Simulation summary

Formula; Symmetry; System; Method; Remark; Result; experimental value
CsAuBr2; C2/m; -; optB88-vdW; -; volume 56.1 Å³/atom; -
Mg3Cd3Se5Te; P3m1; uniaxial strain ∥ [0001]: -0.8%; HSE06; -; mean transverse strain 0.241 %; -
Mg2ZnO3; I4/mmm; +2.4% uniaxial strain along [110]; HLE17; -; theoretical smallest direct gap 4.066 eV; -
CuAl; P2/m; -; PBEsol; -; phonon-limited resistivity at 300 K 7.1 μΩ cm; CuAl (C2/m): resistivity 8.7 μΩ cm (295 K)
NiCu2Zn; P4/mmm; -; RPA@r2SCAN; -; formation energy -0.13 eV/atom; -
Ga7P2As2Sb3; R3m; at the lattice parameters of In7P2As2Sb3; PET-OMat-S (machine-learned potential); -; lowest optical phonon at the zone centre (negative if imaginary) 28.14 cm⁻¹; -
SrPdAu4; P-6m2; -; r2SCAN; -; "density of states within about 0.2 eV of the Fermi level 0.260 states/eV per atom; Drude plasma energy (mean over directions) 4.987 eV; Drude plasma energy (in the basal plane) 4.837 eV; Drude plasma energy (along c) 5.275 eV; resistivity times mean free path, ρλ (mean over directions) 17.56 10⁻¹⁶ Ω m²; resistivity times mean free path, ρλ (in the basal plane) 19.01 10⁻¹⁶ Ω m²"; -
SnCl3Br; Pmn21; at p = 3 GPa; revM11; -; theoretical smallest direct gap 9.300 eV; -
Ti3Zn2Ga; Cmmm; -; r2SCAN; -; volume 15.3 Å³/atom; -
TiSnPtS6; R3; at 8 GPa; PET-MAD-S 1.6+D3(BJ) (machine-learned potential); -; volume 17.8 Å³/atom; -
Pt7Cu; Fm-3m; -; HISS; -; density of states within about 0.2 eV of the Fermi level 0.660 states/eV per atom; -
NbIrNiAl; F-43m; -; HSE06; -; "density of states within about 0.2 eV of the Fermi level 0.838 states/eV per atom; mean Fermi velocity 2.565 10⁵ m/s"; -
LuZr4; I4/m; -; rev-vdW-DF2; doubtful: it includes the strain energy of another functional's geometry; formation energy 0.05 eV/atom; -
Cs2GeF2Cl4; I4/mmm; at p = 2 GPa; r2SCAN; -; static dielectric constant 5.1; -
Hg4MnSe2Te3; Imm2; -; PBEsol; not the ground state; lowest optical phonon at the zone centre (negative if imaginary) 17.01 cm⁻¹; -
TaZnAl; P4/nmm; -; r2SCAN; -; volume 16.4 Å³/atom; -